Calculated properties

BaCu2VS4 (space group I222) by PBEsol -> mean density of states in a window of roughly ±0.4 eV centred on E$_{F}$ 0.331 states/eV per atom, spin polarization near E$_{F}$ 89.65 %, frequency of the highest optical mode at Γ in the computed cell 420.4 cm⁻¹, largest atomic spin magnetic moment 0.896 μB
NbP (space group Cmcm) by PBEsol -> computed VBM–CBM gap 0.00 eV; vs expt.: NbP (I41md): band gap = 0 eV (a metal, no gap)
Sc4MgAg (space group P4/mmm) by PBEsol (remark: doubtful) -> phonon contribution to the basal-plane electrical resistivity at room temperature 74.50 micro-ohm cm, c-axis electron-phonon resistivity at room temperature 217.4 micro-ohm cm, electron-phonon mass enhancement parameter λ 0.805, electron mean free path at room temperature 1.477 nm
TiSn$_{2}$Se$_{4}$Te$_{2}$ (space group C2/m, no. 12) by HSE06+D3(BJ) -> computed VBM–CBM gap 0.00 eV
La-Au-Sn compound LaAuSn (space group P6$_{3}$/mmc, no. 194) by WC -> enthalpy of formation -0.83 eV atom⁻¹
ordered Si$_{0.125}$Ge$_{0.875}$ (space group P$\bar{4}$m2, no. 115) by HSE06 (remark: without LO-TO splitting) -> highest optical phonon frequency at Γ 404 cm⁻¹
tantalum selenide Ta$_{2}$Se (space group P4/nmm, no. 129) by LDA -> mean density of states in a window of roughly ±0.2 eV centred on E$_{F}$ 0.654 states/eV per atom
In$_{2}$MgGeN$_{4}$ (space group I$\bar{4}$2m, no. 121), -0.5% (100) biaxial strain by GLLB-SC -> computed VBM–CBM gap 1.99 eV
anatase TiO$_{2}$, +0.8% (001) biaxial strain by LDA -> average volume per atom 11.1 Å³ per atom; vs expt.: unstrained TiO2 (I41/amd): volume = 11.36 Å³/atom (diffraction)
nickel molybdenum selenide NiMo$_{3}$Se$_{8}$ (space group R$\bar{3}$, no. 148) by MACE-MPA-0 (machine-learned potential) -> average volume per atom 19.0 Å³ per atom
RuMn$_{2}$C$_{6}$P$_{6}$ (space group P$\bar{3}$1m, no. 162) by r2SCAN (remark: not the ground state) -> ρ 2.566 g/cm³, average distance from each atom to its closest neighbor 1.764 Å, lattice parameter a 7.192 Å, average distance from the P site to its first coordination shell 1.604 Å
Ca-Cu compound Ca$_{2}$Cu$_{3}$ (space group P$\bar{3}$m1, no. 164) by PBEsol -> lowest zone-center optical phonon frequency (negative if imaginary) 86.21 cm⁻¹, phonon contribution to the basal-plane electrical resistivity at room temperature 7.356 micro-ohm cm, c-axis electron-phonon resistivity at room temperature 12.55 micro-ohm cm, electron-phonon mass enhancement parameter λ 0.212, electron mean free path at room temperature 15.25 nm
niobium ruthenium boride NbRu$_{3}$B (space group Pm$\bar{3}$m, no. 221) by rev-vdW-DF2 -> average volume per atom 13.4 Å³ per atom
rubidium lead cadmium telluride Rb$_{2}$PbCd$_{2}$Te$_{4}$ (space group C2/m, no. 12) by r2SCAN+rVV10 (remark: doubtful) -> m$_{e}$* 0.31 m_e
LiNa$_{3}$Cs$_{2}$AsP (space group Pm, no. 6) by PBEsol -> enthalpy of formation -0.36 eV atom⁻¹
ordered InP$_{0.75}$Sb$_{0.25}$ (space group Amm2, no. 38) by r2SCAN+D4 -> enthalpy of formation -0.28 eV atom⁻¹